Calculated properties

intermetallic BaRhPb<sub>3</sub> (I4mm) by LDA → formation energy per atom -0.43 eV atom⁻¹
C<sub>10</sub>H<sub>10</sub>O<sub>2</sub>S<sub>2</sub> (C2/c) by OFR2 → calculated energy gap 3.61 eV
hollandite titanium dioxide by r2SCAN → conduction-band effective mass 1.63 mₑ; vs observed: TiO2 (anatase, I41/amd): electron mass 1 m_e (smallest effective mass, slightly oxygen-deficient)
scandium bismuth selenide Sc<sub>4</sub>BiSe<sub>3</sub> (P2/c) by PBEsol → electronic density of states near the Fermi level (within about 0.4 eV) 0.541 states/eV per atom, relative energy vs. I4/mmm ordering -29.61 meV/atom
Cs2FeBrF6 (I4/mmm), -2.4% uniaxial strain along [110] by r2SCAN → maximum site-projected spin moment 4.216 Bohr magnetons, elastic strain energy 2.209 meV/atom, uniaxial stress (+ tensile, − compressive) -1.237 GPa
copper mercury gallium sulfide Cu<sub>2</sub>HgGa<sub>2</sub>S<sub>5</sub> (Cm) by r2SCAN → volume per atom 19.9 Å³ per atom
C<sub>7</sub>H<sub>9</sub>NO<sub>6</sub>S (P-1), pressure: 1 GPa by r2SCAN+D3(BJ) → lattice parameter a 4.977 angstrom, lattice constant b 7.312 angstrom, c-axis lattice parameter 11.74 angstrom, ρ 1.840 g/cm^3, average nearest-neighbour interatomic distance 1.161 angstrom, distance from sulfur to the closest atom in its first coordination shell 1.447 angstrom; vs observed: C7H9NO6S (P-1): a = 5.206, b = 7.577, c = 11.837 Å (single crystal, 293 K, single-crystal X-ray diffraction, on the paper's own axes)
intermetallic YZn<sub>2</sub>AlGa (Pmm2) by PET-OMat-S (machine-learned potential) → relative energy vs. Pma2 ordering -0.727 meV/atom
Ta2Zr2S6TeSe (Cm) by PET-OMAD-S (machine-learned potential) → formation energy per atom -1.20 eV atom⁻¹
TiCuB (R-3m) by PET-OMat-S (machine-learned potential) (remark: without LO-TO splitting) → highest optical phonon frequency at Γ 956 1/cm
rubidium niobium chloride Rb<sub>2</sub>NbCl<sub>6</sub> (Fm-3m) by PBEsol → formation energy per atom -1.68 eV atom⁻¹; vs observed: formation enthalpy -1619 kJ/mol
Al<sub>4</sub>CF<sub>6</sub>O (R3m) by HSE06+D3(BJ) → volume per atom 18.4 Å³ per atom
BaO<sub>6</sub>RuSrTi (F-43m), +3% uniaxial strain parallel to [111] by MS-PBEl → electronic density of states near the Fermi level (within about 0.2 eV) 0.224 states/eV per atom, near-E<sub>F</sub> spin polarization -99.86 %, maximum site-projected spin moment 1.388 Bohr magnetons
NbAu6Ni (P4/mmm) by r2SCAN → ρ 16.49 g/cm^3, average nearest-neighbour interatomic distance 2.843 angstrom, average of the 12 shortest interatomic distances from the Nb site 2.901 angstrom
sodium aluminum hydride Na<sub>2</sub>AlH<sub>5</sub> (P4/mmm) by DD-PBE0 → calculated energy gap 4.37 eV
rhombohedral YAl2CNO (R-3m) by r2SCAN → calculated energy gap 0.56 eV
In7Te (Fm-3m), -1.6% uniaxial strain along [111] by HSE12s+SOC → calculated energy gap 0.00 eV
S<sub>2</sub>Sn<sub>3</sub>Te<sub>4</sub> (P3m1), +3% uniaxial strain parallel to [11-20] by r2SCAN+D3(BJ) → volume per atom 29.4 Å³ per atom
HgLi<sub>2</sub>Se<sub>4</sub>Si (Pmn2<sub>1</sub>) by PET-OMAD-S (machine-learned potential) → volume per atom 23.7 Å³ per atom
Zr2TiMoN4 (P2/m) by PBEsol → volume per atom 10.7 Å³ per atom
Sr2FeMoO6 (I4/m) by mBEEF → calculated energy gap 0.00 eV; vs observed: band gap 0 eV (tetragonal double perovskite, metallic, no gap)
Cd<sub>3</sub>S<sub>2</sub>Se (P6<sub>3</sub>mc) by PET-OMat-S (machine-learned potential) → volume per atom 27.4 Å³ per atom
intermetallic Pt<sub>6</sub>Ag<sub>2</sub>Zn (Fmmm), +2.4% (001) biaxial strain by r2SCAN → electronic density of states near the Fermi level (within about 0.2 eV) 0.876 states/eV per atom, elastic strain energy 11.17 meV/atom, half-trace of the in-plane stress tensor (compression negative) 4.439 GPa
magnesium yttrium oxide Mg<sub>2</sub>Y<sub>2</sub>O<sub>5</sub> (P6<sub>3</sub>/mmc), constrained to the Mg<sub>2</sub>Sc<sub>2</sub>O<sub>5</sub> lattice by r2SCAN (remark: doubtful) → hole effective mass m<sub>h</sub>* harmonically averaged over directions 1.408 mₑ
C<sub>18</sub>H<sub>10</sub>Cl<sub>2</sub>Sb<sub>2</sub>O<sub>4</sub> (P2<sub>1</sub>/c) by rVV10 → electronic density of states near the Fermi level (within about 0.4 eV) 0.061 states/eV per atom, isotropic shear modulus μ (Hill approximation) 7.79 GPa, modulus of elasticity (Hill average) 20.25 GPa, ν<sub>VRH</sub> 0.300
sodium silver rhodium chloride Na<sub>2</sub>AgRhCl<sub>6</sub> (Fm-3m) by SCAN → conduction-band effective mass 0.44 mₑ
scandium iron germanide ScFe<sub>6</sub>Ge<sub>4</sub> (R-3m), ferromagnetic alignment by HSE06 → electronic density of states near the Fermi level (within about 0.4 eV) 0.281 states/eV per atom, near-E<sub>F</sub> spin polarization -8.98 %, maximum site-projected spin moment 2.906 Bohr magnetons
ordered VSi<sub>0.5</sub>Ge<sub>0.5</sub> (Pmmm), constrained to the Ti<sub>2</sub>SiGe lattice by r2SCAN → average nearest-neighbour interatomic distance 2.622 angstrom, average of the 12 shortest interatomic distances from the V site 2.804 angstrom
strontium zinc indium germanide SrZn<sub>2</sub>InGe (I4mm) by WC (remark: doubtful: it includes the strain energy of another functional's geometry) → formation energy per atom -0.33 eV atom⁻¹
Ga4AlN2Sb3 (R3m) by r2SCAN → volume per atom 21.1 Å³ per atom
Se<sub>2</sub>SnTe<sub>2</sub>Zr (P2/m) by r2SCAN+rVV10 → lattice parameter a 6.575 angstrom, lattice constant b 3.870 angstrom, c-axis lattice parameter 7.030 angstrom, ρ 5.801 g/cm^3, average nearest-neighbour interatomic distance 2.786 angstrom, ∠(a, c) of the conventional cell 94.27 °
Ge2SeTe (P21/m) by LDA (remark: doubtful: the gap is so narrow that the bands may be inverted) → conduction-band effective mass 0.20 mₑ